Simulation summary

formula, symmetry, case, method, remark, result, experimental value
Mg1 O6 Si2 Zn1, "R3, rhombohedral", +1% biaxial strain in the (10-10) plane, PBEsol, -, theoretical lowest direct bandgap 4.521 eV, -
ordered Ga0.5Al0.5Sb, "P-4m2, tetragonal", -, PBE, -, mean atomic volume 30.1 A^3/atom, -
Ba2TiNbO6, P4/mmm, -1% uniaxial strain along [100], PBE, -, electronic DOS g(EF) 0.211 states/eV per atom; E_strain 1.192 meV atom⁻¹; σ_uniaxial (tensile > 0) -2.638 GPa, -
C1 Pb1 Sn1 Te1, "R3m, rhombohedral", -, LDA, -, mean atomic volume 23.5 A^3/atom, -
1T-PtSSe, -, "+2.4% biaxial strain in the (0001) plane, other dimensions held", PBE, -, theoretical bandgap energy 0.00 eV, -
Hf1 S1 Se1, "P3m1, trigonal", -, rev-vdW-DF2, without LO-TO splitting, highest phonon wavenumber at q = 0 (without LO–TO splitting) 301 cm^-1, -
O6 Ti1 Zr2, "I4/mmm, tetragonal", -, PBEsol, -, enthalpy of formation -3.28 eV/atom, -
Al3As2P, Cmc21, -, PBEsol, -, lowest zone-center optical phonon frequency (negative if imaginary) 74.08 cm^-1, -
Mo2S3Se, P3m1, +2.4% uniaxial strain along [1-100], GW (G0W0@PBE), -, theoretical bandgap energy 1.06 eV, "Mo2S3Se (alloy, P63/mmc): optical gap 1.79 eV (1 layer, photoluminescence)"
potassium hexachlorotantalate(IV) (K2TaCl6), "Fm-3m, cubic", "+3% uniaxial strain along [110], other dimensions held", r²SCAN, -, nearest-neighbor distance averaged over all atoms 2.646 Å; shortest center-to-vertex distance in the K coordination polyhedron 3.491 Å; longest K–neighbour distance in the first coordination sphere 3.595 Å, -
ordered In0.5Ga0.5S, "P-6m2, hexagonal", -, PBE+D3(BJ), -, mean atomic volume 23.8 A^3/atom, -
Ge1 Nd1 Si1, "Imma, orthorhombic", -4.5% biaxial strain in the (001) plane, LDA, doubtful, D(E) averaged from about 0.2 eV below to about 0.2 eV above EF 3.879 states/eV per atom; degree of spin polarisation around EF 88.77 %, -
Fe12 Pd1 Pt3, "I4/mmm, tetragonal", "+2% uniaxial strain along [001], other dimensions held", MACE-MPA-0 (machine-learned potential), -, E_strain 3.011 meV atom⁻¹; σ_uniaxial (tensile > 0) 3.784 GPa, -
ordered Sr0.5Ca0.5O, "R-3m, rhombohedral", at 4 GPa, PBEsol, -, single-crystal elastic constant C33 220.6 GPa; single-crystal elastic constant C44 88.61 GPa, -
Ni1 Ru1, "Pm-3m, cubic", at 1.5 GPa, SevenNet-0 (machine-learned potential), -, mean atomic volume 12.2 A^3/atom, -
ordered W0.5Mo0.5Si2, "P2, monoclinic", +0.5% biaxial strain in the (100) plane, PBEsol, -, theoretical bandgap energy 0.00 eV, -
silver(I) selenide (Ag2Se), "I4/mmm, tetragonal", -1% biaxial strain in the (001) plane, PBE, without LO-TO splitting, highest phonon wavenumber at q = 0 (without LO–TO splitting) 71 cm^-1, -
ordered ZnS0.2Se0.8, "R3m, rhombohedral", -0.5% biaxial strain in the (0001) plane, PBEsol, -, electron band mass 0.11 m_e, -
cubic potassium cadmium fluoride, "Pm-3m, cubic", -, PBE, -, mass per unit volume 3.889 g/cm^3; nearest-neighbor distance averaged over all atoms 2.418 Å; a-axis length 4.465 Å; K-site bond length averaged over the 12 nearest neighbours 3.158 Å, -
indium monoselenide (InSe), -, "two-dimensional structure, +2.4% uniaxial strain in its plane, at right angles to a shortest lattice vector", PBE, doubtful, hole eff. mass (directional harmonic avg.) 2.970 m_e, -
Co3Cu3Sn2, Amm2, -1.5% biaxial strain in the (001) plane, PBEsol, -, "D(E) averaged from about 0.2 eV below to about 0.2 eV above EF 0.904 states/eV per atom; degree of spin polarisation around EF -41.14 %; largest on-site spin moment 0.889 μB; E_strain 5.182 meV atom⁻¹; average in-plane normal stress (+ tensile, − compressive) -4.270 GPa", -
S7 Sn3 Te1 Ti1, "R3m, rhombohedral", -, PET-MAD-S 1.6 (machine-learned potential), -, enthalpy of formation -0.70 eV/atom, -
Ge2 Pb1 S3, "Immm, orthorhombic", -, MACE-MPA-0 (machine-learned potential), -, lowest zone-center optical phonon frequency (negative if imaginary) -111.2 cm^-1, -
K1 Nb2 O6 Sc1, "I-42m, tetragonal", -, SevenNet-0 (machine-learned potential), -, mean atomic volume 12.4 A^3/atom, -